[rVV10] Sn2TiSe4Te2 in C2/m, at 1.5 GPa: density of states within about 0.2 eV of the Fermi energy = 0.396 states/eV per atom
[optB88-vdW] tetragonal PdAuCaGe2 in #119: density of states within about 0.2 eV of the Fermi energy = 0.449 states/eV per atom
[HSE03] tetragonal NbZr in #129: density of states within about 0.2 eV of the Fermi energy = 1.197 states/eV per atom, mean magnitude of the group velocity on the Fermi surface = 4.079 10⁵ m/s
[vdW-DF-cx] BaCd2AuZn in I4mm: density of states within about 0.2 eV of the Fermi energy = 0.608 states/eV per atom
[HSE] Sc2AuCu in Fm-3m: density of states within about 0.2 eV of the Fermi energy = 0.494 states/eV per atom, mean magnitude of the group velocity on the Fermi surface = 6.004 10⁵ m/s
[r2SCAN+SOC] orthorhombic Mo5Ta in #65, +2% (001) biaxial strain: density of states within about 0.2 eV of the Fermi energy = 0.484 states/eV per atom, mean in-plane stress (negative in compression) = 7.633 GPa
[DFT-LDA] rock-salt ZnSe: density of states within about 0.2 eV of the Fermi energy = 0.348 states/eV per atom, mean magnitude of the group velocity on the Fermi surface = 5.235 10⁵ m/s, total energy per atom referenced to the zinc-blende (B3) structure = 264.1 meV atom⁻¹
[HSE] trigonal MoHfSi2C4 in #156 (remark: doubtful: the average over energy may be far from the value at the Fermi level itself, and can even change the other way): density of states within about 0.2 eV of the Fermi energy = 0.263 states/eV per atom
[r²SCAN] hexagonal Au3Ru in #187 (remark: doubtful: the run may have ended in a false, metastable or unconverged electronic or spin state): density of states within about 0.2 eV of the Fermi energy = 1.117 states/eV per atom, mean magnitude of the group velocity on the Fermi surface = 3.520 10⁵ m/s, maximum spin magnetic moment on a single atom = 0.005 μ_B
[HSE] tetragonal Ag2Au4Y in #139: density of states within about 0.2 eV of the Fermi energy = 0.440 states/eV per atom
[optB86b-vdW] trigonal VMoS2Se2 in #156, at 3 GPa: density of states within about 0.2 eV of the Fermi energy = 0.347 states/eV per atom, near-E_F spin polarization = -34.96 %, maximum spin magnetic moment on a single atom = 0.662 μ_B
[HSE] trigonal Al2LaSi2 in #164, +2% (0001) biaxial strain: density of states within about 0.2 eV of the Fermi energy = 0.315 states/eV per atom, strain-induced change in total energy = 7.000 meV atom⁻¹, mean in-plane stress (negative in compression) = 2.509 GPa
[HSE] hexagonal NiZrSi in #186: density of states within about 0.2 eV of the Fermi energy = 0.194 states/eV per atom, isotropic shear modulus μ (Hill approximation) = 103.0 GPa, Hill-averaged Young's modulus = 256.2 GPa, single-crystal elastic constant C11 = 302.8 GPa, single-crystal elastic constant C12 = 107.3 GPa, single-crystal elastic constant C13 = 106.4 GPa
[HSE03] orthorhombic PdY in #63, uniaxially strained by -2.4% along [010]: density of states within about 0.2 eV of the Fermi energy = 0.570 states/eV per atom, mean magnitude of the group velocity on the Fermi surface = 5.255 10⁵ m/s, strain-induced change in total energy = 3.327 meV atom⁻¹, applied uniaxial stress (σ > 0 for tension) = -1.986 GPa
[r²SCAN] hexagonal Al3Au2Y in #191: density of states within about 0.2 eV of the Fermi energy = 0.246 states/eV per atom, Drude ħω_p (rms average over x, y and z) = 5.512 eV, Drude ħω_p (ab-plane component) = 5.653 eV, free-carrier plasma energy in the c direction = 5.217 eV, directionally averaged resistivity–mean free path product = 15.54 10⁻¹⁶ Ω m², in-plane ρ_0 × λ (⊥ c) = 14.38 10⁻¹⁶ Ω m²
[vdW-DF3-opt1] tetragonal Pd2VTa in #99: density of states within about 0.2 eV of the Fermi energy = 0.892 states/eV per atom, mean magnitude of the group velocity on the Fermi surface = 2.870 10⁵ m/s
[WC] VRu2Zn in P4/mmm: density of states within about 0.2 eV of the Fermi energy = 0.697 states/eV per atom, mean magnitude of the group velocity on the Fermi surface = 3.466 10⁵ m/s
[GGA-PBEsol] Au2PSe4 in I-42m: density of states within about 0.2 eV of the Fermi energy = 0.666 states/eV per atom, isotropic shear modulus μ (Hill approximation) = 7.53 GPa, Hill-averaged Young's modulus = 21.05 GPa, single-crystal elastic constant C11 = 37.21 GPa, single-crystal elastic constant C12 = 27.75 GPa, single-crystal elastic constant C13 = 33.67 GPa
[HSE] L12 NiPt3 (remark: doubtful): density of states within about 0.2 eV of the Fermi energy = 0.744 states/eV per atom, near-E_F spin polarization = -43.37 %
[BLYP] orthorhombic Al3RhCo2 in #65: density of states within about 0.2 eV of the Fermi energy = 0.480 states/eV per atom
[r2SCAN+SOC] orthorhombic Nb5Ti in #65, at 2.5 GPa: density of states within about 0.2 eV of the Fermi energy = 1.447 states/eV per atom
[GGA-PBEsol] Ta2W3Ge in R-3m: density of states within about 0.2 eV of the Fermi energy = 0.294 states/eV per atom, isotropic shear modulus μ (Hill approximation) = 121.3 GPa, Hill-averaged Young's modulus = 314.5 GPa, single-crystal elastic constant C11 = 454.5 GPa, single-crystal elastic constant C12 = 195.0 GPa, single-crystal elastic constant C13 = 143.1 GPa
[HISS] trigonal Al2Pt2LaSc in #164, at 8 GPa: density of states within about 0.2 eV of the Fermi energy = 0.411 states/eV per atom
[SG4] orthorhombic In2La3 in #71: density of states within about 0.2 eV of the Fermi energy = 0.853 states/eV per atom, isotropic shear modulus μ (Hill approximation) = 22.63 GPa, Hill-averaged Young's modulus = 58.45 GPa, Poisson's ratio ν_H in the Hill approximation = 0.291, aggregate compressional wave velocity V_P = 3.308 km s⁻¹, polycrystalline transverse sound velocity = 1.794 km s⁻¹
[rev-vdW-DF2] orthorhombic Sn4SiGe3 in #25: density of states within about 0.2 eV of the Fermi energy = 0.144 states/eV per atom
[r²SCAN] hexagonal TaLuAs2 in #194: density of states within about 0.2 eV of the Fermi energy = 0.052 states/eV per atom
[HSE] orthorhombic CuMo2Nb in #40: density of states within about 0.2 eV of the Fermi energy = 0.911 states/eV per atom
[TASK] cubic Co4N in #221, biaxially strained by +3% in the (111) plane, cell otherwise fixed: density of states within about 0.2 eV of the Fermi energy = 0.933 states/eV per atom, near-E_F spin polarization = -89.81 %, maximum spin magnetic moment on a single atom = 2.110 μ_B [lab value: Co4N (Pm-3m): ordered moment 1.43 μB (film, for Co, 300 K, XMCD)]
[HISS] tetragonal Au3RhHf2 in #99: density of states within about 0.2 eV of the Fermi energy = 0.324 states/eV per atom
[HISS] Zr2Ga in I4/mcm: density of states within about 0.2 eV of the Fermi energy = 0.763 states/eV per atom
[r²SCAN] monoclinic PdCo4Pt in #10, keeping the MnCo4Pd lattice: density of states within about 0.2 eV of the Fermi energy = 0.760 states/eV per atom, near-E_F spin polarization = -59.38 %, maximum spin magnetic moment on a single atom = 2.019 μ_B
[HSE] orthorhombic Sn4Cu in #68: density of states within about 0.2 eV of the Fermi energy = 0.380 states/eV per atom